Simulation summary

At the GW (G0W0@PBE) level, MoSTe (space group R3m) shows a calculated bandgap of 0.58 eV.
According to revPBE+D3(BJ), Al3GaAs4 (space group P-43m) has a calculated bandgap of 1.25 eV. Experimentally, Ga0.25Al0.75As (alloy, F-43m) has a band gap of 2.0 eV (300 K, indirect, Schottky barrier photoresponse).
At the LDA level, h-boron nitride shows a calculated bandgap of 3.37 eV. When it is measured, the band gap is 5.97 eV (h-BN, approximate).
At the HSE06 level, chalcopyrite copper aluminum diselenide (under biaxial strain of +3% in the (001) plane, other dimensions fixed) shows a calculated bandgap of 1.97 eV. In experiments on unstrained CuAlSe2 (chalcopyrite, I-42d), the band gap is 2.65 eV (110 K, direct).
According to PBE0@PBE, ZrGeSi2O8 (space group P3, No. 143) (under 2 GPa pressure) has a calculated bandgap of 7.33 eV.
According to PBEsol, Pb3Ge5 (space group Pmm2) (on the lattice of Sn3Ge5) has a calculated bandgap of 0.00 eV.
At the PBEsol level, Sc2CaS4 (scandium calcium sulfide) (space group I4_1/amd, No. 141) (lattice fixed to that of Lu2CaS4) shows a calculated bandgap of 1.90 eV.
According to PBE, ordered Mg0.75Zn0.25O (space group Pm-3m, No. 221) ((001) plane strained biaxially by +0.8%) has a calculated bandgap of 2.02 eV.
At the HSE06@PBE level, SnGe2SiO8 (space group P2/m, No. 10) ((001) plane strained biaxially by +0.5%) shows a calculated bandgap of 3.52 eV.
At the HSE06 level, perovskite potassium tantalate shows a calculated bandgap of 3.52 eV. Experimentally, KTaO3 (Pm-3m) has a band gap of 3.5 eV (powder, diffuse reflectance).
At the RPBE level, a sheet of PbSb2Te4 shows a calculated bandgap of 0.82 eV.
At the HSE06 level, VCuCl2F (space group C2/m, No. 12) (under 4.5 GPa pressure) shows a calculated bandgap of 3.05 eV.
According to HSE06@PBE, tantalum pentoxide (space group I4/mmm, No. 139) has a calculated bandgap of 3.46 eV. Measurements on Ta2O5 (phase not stated) find a band gap of 4.2 eV (300 K).
At the HSE06 level, Mg2Zn2S3Se (space group P3m1, No. 156) ((0001) plane strained biaxially by -1.6%) shows a calculated bandgap of 3.04 eV.
At the PBEsol level, ordered Cd0.2Zn0.8S (space group R3m, No. 160) (uniaxial strain ε = +0.75% along [0001]) shows a calculated bandgap of 1.50 eV. In experiments on Cd0.2Zn0.8S (alloy, F-43m), the band gap is 3.25 eV (film, 190 nm, optical absorption).
At the GW (G0W0@LDA) level, CsSnBrI2 perovskite (space group P4/mmm, No. 123) ((001) plane strained biaxially by +1.5%) shows a calculated bandgap of 1.03 eV. Measurements on unstrained CsSnBrI2 (phase not stated) find an optical gap of 1.37 eV (Tauc plot).